DFT results

Nb$_3$C in Immm | r2SCAN | volume per atom: 15.5 A^3/atom
Al$_5$As$_2$P$_3$ in R3m, -0.75% biaxial strain in the (0001) plane | GFN1-xTB (tight binding) | volume per atom: 21.3 A^3/atom
MgPdO3 in R-3 | r2SCAN | volume per atom: 10.5 A^3/atom
SnGe2Te3 in Cm | SevenNet-l3i5 (machine-learned potential) | volume per atom: 30.3 A^3/atom
AlB2-type TaB2 in P6/mmm | r2SCAN+rVV10 | volume per atom: 9.1 A^3/atom; vs observed: volume = 8.93 Å³/atom (diffraction)
Si$_4$CGe$_3$ in Amm2, at 6 GPa | SevenNet-0 (machine-learned potential) (remark: doubtful: it relaxed to a cell whose proportions differ from the given one's by over 8%) | volume per atom: 17.4 A^3/atom
BaCu$_2$Se$_2$ in P$\bar{3}$m1 | PBEsol | volume per atom: 21.8 A^3/atom; vs observed: BaCu2Se2 (Pnma): volume = 21.78 Å³/atom (diffraction)
AlInGaBAs4 in Pm | HSE06 | volume per atom: 21.6 A^3/atom
Rb2CaCl2I2 in I4/mmm, +1% biaxial strain in the (001) plane | PBEsol | volume per atom: 37.6 A^3/atom
CaAu$_2$Sn$_2$ in I4/mmm | PBEsol+D3(BJ) | volume per atom: 23.1 A^3/atom
MgTlF$_3$ in Pm$\bar{3}$m, at 8 GPa | r2SCAN+SOC | volume per atom: 12.5 A^3/atom
anatase-type ZrO$_2$, +1.2% biaxial strain in the (110) plane | PET-OMat-S (machine-learned potential) | volume per atom: 14.7 A^3/atom; vs observed: unstrained ZrO2 (P21/c): volume = 11.88 Å³/atom (diffraction)
CuInSn in P4/nmm | PET-OMat-S (machine-learned potential) | volume per atom: 22.2 A^3/atom
NbRuRhAl in I$\bar{4}$m2 | r2SCAN | volume per atom: 14.7 A^3/atom
BaCdH$_2$O$_2$F$_2$ in Pm | r2SCAN+D3(BJ)-ATM | volume per atom: 14.1 A^3/atom
Ga$_4$AlP$_3$As$_2$ in R3m, -1.5% biaxial strain in the (10-10) plane | PBEsol | volume per atom: 20.7 A^3/atom